Computed values

| Compound | Symmetry | System | Method | Remark | Result | measured |
|---|---|---|---|---|---|---|
| Rh2SiSe5 | P-1 | - | r2SCAN+rVV10 | - | E_form -0.42 eV per atom | - |
| TeO3 | Im-3, no. 204 | (301) slab | DFT (r2SCAN) | may be polar | surface energy σ 1.41 J m-2 | - |
| Fe7Si | Pm-3 | - | DFT (r2SCAN) | - | E_form -0.05 eV per atom | - |
| Ti4Fe3Ir2Sb3 (titanium iron iridium antimonide) | R3m, no. 160 | - | DFT (r2SCAN) | - | mean atomic volume 16.6 Å3/atom | - |
| MgB2C2 | Cmce, no. 64 | - | DFT (r2SCAN) | - | E_form -0.23 eV per atom | - |
| Sc2NbO5 (scandium niobium oxide) | P2_1/c, no. 14 | - | DFT (r2SCAN) | - | mean atomic volume 13.1 Å3/atom | - |
| Ta2MoN5 (tantalum molybdenum nitride) | P2/c, no. 13 | - | DFT (r2SCAN) | - | density 8.73 g/cm^3; energy relative to competing phases 80 meV per atom; atomisation energy per atom 6.62 eV per atom | - |
| NbCo2Pt | I4/mmm | - | DFT (r2SCAN) | - | bulk elastic modulus 212 GPa | - |
| CaMg15Si8 (calcium magnesium silicide) | R3m, no. 160 | - | DFT (r2SCAN) | - | E_form -0.15 eV per atom | - |
| CuAu2TiSe4 (copper gold titanium selenide) | P2_1/m, no. 11 | - | r2SCAN+rVV10 | - | mean atomic volume 22.0 Å3/atom | - |
| Ru2WO6 (ruthenium tungsten oxide) | P4_2/mnm, no. 136 | - | hybrid DFT (HSE06) | - | mean atomic volume 10.7 Å3/atom | - |
| V5O6 (vanadium oxide) | P3_112, no. 151 | element: Li | DFT (r2SCAN) | - | mean lithium binding energy at interstitial sites 1.22 eV; average lithium insertion voltage 1.22 V; volumetric strain ΔV/V_0 due to filling with Li 2.1 %; number of Li atoms inserted per formula unit 1; energy above competing phases after full Li insertion 22 meV per atom | - |
| NiBSb2 | Cmmm, no. 65 | - | r2SCAN+rVV10 | - | density 6.90 g/cm^3; atomisation energy per atom 4.09 eV per atom; N(E_F) 0.445 per eV per atom | - |
| Y4O5 | C2/m | - | DFT (r2SCAN) | the magnetic order is undecided | maximum magnetic moment on an individual atom 0.31 μB; saturation magnetization 0.03 T; absolute spin polarisation at the Fermi level 2 % | - |
| ScZrTa4C4 (scandium zirconium tantalum carbide) | R-3m, no. 166 | - | DFT (r2SCAN) | - | modulus of rigidity 164 GPa; elastic modulus (E) 398 GPa | - |
| Ni2ZrCN4 | Pmm2 | - | r2SCAN+rVV10 | - | E_form -0.45 eV per atom | - |
| Al2SiO5 | Cmcm, no. 63 | - | hybrid DFT (HSE06) | - | calculated direct band gap 7.71 eV; density 3.67 g/cm^3; energy relative to competing phases 110 meV per atom | Al2SiO5 (β): density = 3.25 g/cm³; Al2SiO5 (Pnma): band gap = 9.1 eV (single crystal, XPS valence edge plus core-level electron energy loss onset) |
| GeWO5 | P21/c | - | r2SCAN+rVV10 | - | magnetization M 0.00 μ_B/atom | - |
| Rb6Cu2Pd7S12 (rubidium copper palladium sulfide) | P2/m, no. 10 | - | r2SCAN+rVV10 | - | mean atomic volume 23.8 Å3/atom | - |
| P2S7 | P2_1/c, no. 14 | - | r2SCAN+rVV10 | - | calculated energy gap 2.26 eV | - |
| PbMg2O4 (lead magnesium oxide) | Pmma, no. 51 | light: lamp, lifetime: 1, gap: G0W0, bands: semilocal | a photovoltaic cell's simulation (drift-diffusion, with G0W0's gap and AMSET on r2SCAN's bands) | - | η_cell under lamp irradiation 7.3 %; Voc (lamp illumination) 1.14 V; I_sc per watt of incident lamp light 85 mA/W; FF under lamp light 76 % | - |
| TiMn3RuP4 (titanium manganese ruthenium phosphide) | C2/m, no. 12 | - | r2SCAN+rVV10 | - | E_form -0.71 eV per atom | - |
| BaC2 (barium carbide) | Cmmm, no. 65 | - | DFT (r2SCAN) | - | clamped-ion permittivity ε_∞ computed with the r2SCAN functional 4.26 | - |
| Pd5Te4 | P21 | - | r2SCAN+rVV10 | - | mean atomic volume 21.4 Å3/atom | - |